DFT results

Compound  expt.  Method  Unit-cell edge length a [Å]
CsCl-type YAu  a = 3.559 Å (diffraction)  r²SCANh  3.583